DFT results

| Crystal | Space group | Case | experiment | Functional | Remark | Result |
|---|---|---|---|---|---|---|
| TaGa2Al | - | (100) film, about 11 Å thick ({110} on the underlying tetragonal axes) | - | DFT-PBEsol | - | cell length a 3.800 Å; b-axis lattice constant 8.499 Å; average nearest-neighbor distance 2.680 Å; thickness between the outermost atoms 9.723 Å |
| Ga2GeS | I-42d, #122 | - | - | DFT-r2SCAN | - | cell length a 5.586 Å; cell length c 11.32 Å |
| ordered In0.875Ga0.125Se | Cm, #8 | - | - | r2SCAN+D3(BJ) | - | cell length a 13.82 Å; b-axis lattice constant 7.978 Å; cell length c 8.703 Å; mass per unit volume 5.403 g/cc; average nearest-neighbor distance 2.594 Å; lattice parameter β (conventional cell) 105.4 ° |
| Sc3Ga3Al2N8 | C2/m, #12 | O dopant on a N site (site 2 of 5), 1 in 24 | - | DFT-r2SCAN | - | cell length a 9.570 Å; b-axis lattice constant 4.407 Å; cell length c 8.438 Å; mean dopant–neighbour distance over the 6 closest atoms 2.227 Å; ΔV/V (per-atom volumes) 0.105 % |
| Sr2MnO3F | P4/nmm, #129 | K dopant on a Sr site (next to 5 F and 4 O), 25% K | - | DFT-r2SCAN | not the ground state | cell length a 3.846 Å; cell length c 12.87 Å; mean dopant–neighbour distance over the 9 closest atoms 2.736 Å; ΔV/V (per-atom volumes) -1.547 % |
| ordered InAs0.25Sb0.75 | P-1, #2 | S dopant on an As site, 1 in 4 | - | DFT-r2SCAN | - | cell length a 4.205 Å; b-axis lattice constant 7.294 Å; cell length c 7.415 Å; mean dopant–neighbour distance over the 6 closest atoms 2.867 Å; ΔV/V (per-atom volumes) -0.085 % |
| Sr3ScIn12 | P4/mmm, #123 | Cd dopant on an In site (site 3 of 5), 1 in 24 | - | DFT-PBEsol | - | cell length a 4.691 Å; cell length c 18.63 Å; mean dopant–neighbour distance over the 12 closest atoms 3.318 Å; ΔV/V (per-atom volumes) -0.159 % |
| AgNCO | P21/m | - | a = 5.474, b = 6.378, c = 3.417 Å (neutron powder diffraction, on the paper's own axes) | r2SCAN+rVV10 | - | cell length a 3.275 Å; b-axis lattice constant 6.109 Å; cell length c 5.609 Å |
| Ti3Se4 | P6_3/m, #176 | Br dopant on a Se site (4-fold site), 1 in 16 | - | DFT-r2SCAN | - | cell length a 9.882 Å; cell length c 3.591 Å; mean dopant–neighbour distance over the 4 closest atoms 2.703 Å; ΔV/V (per-atom volumes) 0.359 % |
| MnNiSn | F-43m, #216 | - | - | DFT-r2SCAN | - | cell length a 5.897 Å; mass per unit volume 7.526 g/cc; average nearest-neighbor distance 2.553 Å; min. internuclear distance 2.553 Å |
| Ti2ZnAl | P4/mmm, #123 | - | - | DFT-r2SCAN | - | cell length a 2.812 Å; cell length c 7.884 Å; mass per unit volume 5.010 g/cc; average nearest-neighbor distance 2.787 Å; min. internuclear distance 2.778 Å |
| Mn3Co4Ni5 | Amm2, #38 | - | - | DFT-PBEsol | - | cell length a 3.452 Å; b-axis lattice constant 14.77 Å; cell length c 4.925 Å |
| Rb2CuTaS4 | Fddd | - | a = 5.598 Å (single crystal, single-crystal X-ray diffraction, on the paper's own axes) | DFT-r2SCAN | - | cell length a 5.576 Å; b-axis lattice constant 13.64 Å; cell length c 24.04 Å |
| HfZrVTe6 | R3, #146 | - | - | r2SCAN+D3(BJ) | - | cell length a 6.703 Å; cell length c 20.05 Å; mass per unit volume 6.935 g/cc; average nearest-neighbor distance 2.801 Å; mean nearest-neighbour (NN) distance of tellurium for a coordination number of 3 2.838 Å |
| RhPt2Ni2Al5 | P4/mmm, #123 | - | - | DFT-r2SCAN | - | cell length a 2.945 Å; cell length c 15.13 Å; mass per unit volume 9.431 g/cc; average nearest-neighbor distance 2.553 Å; min. internuclear distance 2.500 Å |
| K4AuCl3 | Pm-3m | Te substituting for Cl, 1 in 12 | - | DFT-r2SCAN | - | cell length a 6.456 Å; mean dopant–neighbour distance over the 6 closest atoms 3.414 Å; ΔV/V (per-atom volumes) 2.897 % |
| Mn4FePtNi4 | P4mm, #99 | - | - | DFT-PBEsol | - | cell length a 2.893 Å; cell length c 14.40 Å; mass per unit volume 9.720 g/cc; average nearest-neighbor distance 2.476 Å; min. internuclear distance 2.393 Å |
| FeCoPt6 | Fm-3m, #225 | - | - | DFT-r2SCAN | - | cell length a 7.758 Å; mass per unit volume 18.28 g/cc; average nearest-neighbor distance 2.743 Å; mean nearest-neighbour (NN) distance of platinum for a coordination number of 12 2.743 Å |
| YGaF6 | Fm-3m, #225 | Lu dopant on an Y site, 1 in 8 | - | DFT-r2SCAN | - | cell length a 8.100 Å; mean dopant–neighbour distance over the 6 closest atoms 2.136 Å; ΔV/V (per-atom volumes) -0.397 % |
| BN | P-6m2 | - | a = 2.504, c = 6.674 Å (α-BN, graphite type); BN (cubic, zincblende, F-43m): density 3.48 g/cm³ (theoretical density) | r2SCAN+rVV10 | - | cell length a 2.500 Å; mass per unit volume 2.340 g/cc; average nearest-neighbor distance 1.444 Å; mean nearest-neighbour (NN) distance of boron for a coordination number of 3 1.444 Å |
| La2BiS | R-3m, #166 | - | - | DFT-r2SCAN | - | cell length a 4.442 Å; cell length c 21.72 Å; mass per unit volume 6.961 g/cc; average nearest-neighbor distance 3.089 Å; min. internuclear distance 3.035 Å |
| ZrSiO4 | I4_1/amd, #141 | Ir dopant on a Zr site, 1 in 6 | - | DFT-PBEsol | - | cell length a 6.607 Å; cell length c 5.989 Å; mean dopant–neighbour distance over the 8 closest atoms 2.208 Å; ΔV/V (per-atom volumes) -0.283 % |
| Ti3TaCo8 | P-4m2, #115 | - | - | DFT-PBEsol | - | cell length a 4.649 Å; cell length c 6.576 Å |
| RhIn5 | I4/mcm, #140 | Sn dopant on an In site (10-fold site), 1 in 20 | - | DFT-r2SCAN | - | cell length a 7.086 Å; cell length c 10.80 Å; mean dopant–neighbour distance over the 2 closest atoms 2.676 Å; ΔV/V (per-atom volumes) 0.319 % |
| Hf2AuN | P6_3/mmc, #194 | Ag dopant on an Au site, 1 in 8 | - | DFT-r2SCAN | - | cell length a 3.243 Å; cell length c 13.94 Å; mean dopant–neighbour distance over the 12 closest atoms 3.088 Å; ΔV/V (per-atom volumes) 0.092 % |
| FeGa5 | I4/mcm, #140 | Si dopant on a Ga site (2-fold site), 1 in 20 | - | DFT-PBEsol | - | cell length a 6.282 Å; cell length c 9.299 Å; mean dopant–neighbour distance over the 2 closest atoms 2.228 Å; ΔV/V (per-atom volumes) -0.912 % |
| YRhPtSi2 | Cmme | Lu substituting for Y, 1 in 6 | - | DFT-r2SCAN | - | cell length a 5.795 Å; b-axis lattice constant 5.796 Å; cell length c 9.923 Å; mean dopant–neighbour distance over the 16 closest atoms 3.170 Å; ΔV/V (per-atom volumes) -0.386 % |
| Mg2GeSnN4 | I-4 | - | - | DFT-HSE06 | - | cell length a 6.704 Å; b-axis lattice constant 9.064 Å; cell length c 4.740 Å; mass per unit volume 4.826 g/cc; average nearest-neighbor distance 1.948 Å; mean nearest-neighbour (NN) distance of tin for a coordination number of 4 2.056 Å |
| Cd3Hg4Te7 | Cm | Zn substituting for Hg (site 1 of 4), 1 in 8 | - | DFT-r2SCAN | - | cell length a 32.99 Å; b-axis lattice constant 4.622 Å; cell length c 6.526 Å; mean dopant–neighbour distance over the 4 closest atoms 2.676 Å; ΔV/V (per-atom volumes) -1.556 % |
| FeCo2Pt3Ni2 | P4mm, #99 | - | - | DFT-r2SCAN | - | cell length a 2.742 Å; cell length c 13.60 Å; mass per unit volume 14.23 g/cc; average nearest-neighbor distance 2.542 Å; min. internuclear distance 2.397 Å |
| sudovikovite (PtSe2) | - | Fe dopant on a Pt site, 1 in 9 | - | r2SCAN+rVV10 | - | cell length a 3.727 Å; cell length c 5.165 Å; mean dopant–neighbour distance over the 6 closest atoms 2.429 Å; ΔV/V (per-atom volumes) -3.242 % |
| L10 VIr | - | Al dopant on a vanadium site, 1 in 16 | - | DFT-r2SCAN | - | cell length a 2.749 Å; cell length c 3.613 Å; mean dopant–neighbour distance over the 12 closest atoms 2.710 Å; ΔV/V (per-atom volumes) 0.082 % |